PET-OMat-S (machine-learned potential) gives delta-TiCu (P4/mmm, No. 123) (+2.4% uniaxial deformation along [100]) a V/N of 14 A^3/atom. As measured, unstrained TiCu (P4/mmm) has a volume of 14.08 Å³/atom (diffraction).
MACE-MPA-0 (machine-learned potential) gives Ba2CaSn3O9 (P4/mmm) (remark: without LO-TO splitting) a highest-frequency Γ mode without LO–TO splitting of 750 cm^-1.
SevenNet-l3i5+D3(BJ) (machine-learned potential) predicts that Zr6TiGeO16 (C2, No. 5) (ε_biax = -3.6% in the (001) plane) has an E_strain of 17.78 meV/atom and a ⟨σ_∥⟩ (tension positive) of -8.121 GPa.
PET-OMat-S (machine-learned potential) gives Y3Sc3InN7 (R3m, No. 160) an elastic constant C44 of 98.53 GPa, a Poisson's ratio ν_H in the Hill approximation of 0.229, a speed of sound (longitudinal, polycrystalline) of 7.506 km/s, a speed of sound (shear waves, polycrystal) of 4.448 km/s and a Debye temperature from elastic constants of 622.3 K.
r2SCAN+rVV10 predicts that Mo4S5Se3 (Pm, No. 6) (ordered, space group Pm, 55% unlike pairs) has a theoretical E_g of 0.8 eV.
vdW-DF2 gives Sn2GeC (P-4m2) a speed of sound (shear waves, polycrystal) of 2.260 km/s and a Debye temperature from elastic constants of 252.6 K.
DFT-PBEsol gives Cd2Zn3S4Se (R3m, No. 160) (remark: doubtful) a low-frequency dielectric constant of 10.
DFT-PBEsol gives TaNbCo6 (P-6m2, No. 187) (+3.6% [1-100] uniaxial strain, lateral dimensions fixed) (remark: doubtful) an E_strain of 18.78 meV/atom.
HSE06@PBE gives corundum-type Ga2O3 a theoretical E_g of 4.0 eV. Experiment gives it a band gap of 5.1 eV (α, corundum).
optB88-vdW predicts that TiReSe4 (P21/m, No. 11) has a theoretical E_g of 0.0 eV.
DFT-PBEsol gives InGa5NSb5 (Pmm2, No. 25) a V/N of 26 A^3/atom.
DFT-PBE gives zinc-blende SiSn (+1% uniaxial deformation along [111]) a conduction-band effective mass of 0.02 m_0.
DFT-PBE predicts that Zr3Ti4N7 (C2/m, No. 12) (+0.8% uniaxial deformation along [001]) has an average DOS within approximately ±0.4 eV of the Fermi level of 0.401 states/eV per atom.
DFT-r2SCAN gives Mg2ZnO3 (P-3m1, No. 164) (under biaxial strain of -2.4% in the (0001) plane, other dimensions fixed) a theoretical direct band gap of 4.287 eV.
DFT-PBEsol predicts that C16 Zr2Ni (I4/mcm) (+2% biaxial strain in the (001) plane) has a theoretical E_g of 0.0 eV. In experiments on unstrained Zr2Ni (I4/mcm), the band gap is 0 eV (a metal, no gap).
DFT-r2SCAN gives Sn4SeTe3 (C2/m, No. 12) a V/N of 31 A^3/atom.
MACE-MPA-0+D3(BJ) (machine-learned potential) gives Ta2SnTiO8 (I-42m, No. 121) a V/N of 12 A^3/atom.
revTPSS predicts that WVS4 (Cmmm, No. 65) has a density of states at the Fermi level of 0.756 states/eV per atom, a spin polarization around the Fermi energy of 3.30 % and a highest spin moment of any atom of 0.695 μ_B.
DFT-PBE gives CaSnTi2O6 (P4/mmm, No. 123) a ΔE_f of -2.6 eV/atom.
DFT-PBE predicts that Hg2SSe (P63mc, No. 186) has a compression modulus of 46 GPa.
rev-vdW-DF2 predicts that As4S4TeSe (Imm2) (+3% uniaxial strain along [100], other dimensions held) has an E_strain of 5.079 meV/atom and a stress along the uniaxial loading direction (positive for tension) of 1.960 GPa.
PET-MAD-S 1.6 (machine-learned potential) gives NbW2SiGe5 (Cm) an arithmetic mean of the Voigt and Reuss shear moduli of 139.2 GPa, a VRH-averaged elastic modulus E of 324.7 GPa, a Poisson's ratio ν_H in the Hill approximation of 0.167, a speed of sound (longitudinal, polycrystalline) of 5.789 km/s, a speed of sound (shear waves, polycrystal) of 3.662 km/s and a Debye temperature from elastic constants of 484.8 K.
DFT-PBEsol predicts that Mg2Zn3O5 (Imm2, No. 44) (-2% uniaxial deformation along [100]) has a lattice parameter a of 3.168 Å, a cell parameter along the b axis of 16.03 Å, a lattice parameter c of 4.639 Å, a ρ of 4.577 g/cm3, a mean NN distance of 1.966 Å and a shortest O–neighbor distance in the first coordination shell of 1.959 Å.
DFT-PBE predicts that Cr3Fe3Ge2 (P-6m2, No. 187) has a lattice parameter a of 5.113 Å, a lattice parameter c of 4.266 Å, a ρ of 8.060 g/cm3 and a mean NN distance of 2.491 Å.